1. Na3AuS2 (R-3c, No. 167): r2SCAN+rVV10 volume per atom 22.7 Å^3/atom [measured: volume = 23.31 Å³/atom (diffraction)]
2. Li2MgSbH (R3m, No. 160): DFT (r2SCAN) enthalpy of formation -0.47 eV atom⁻¹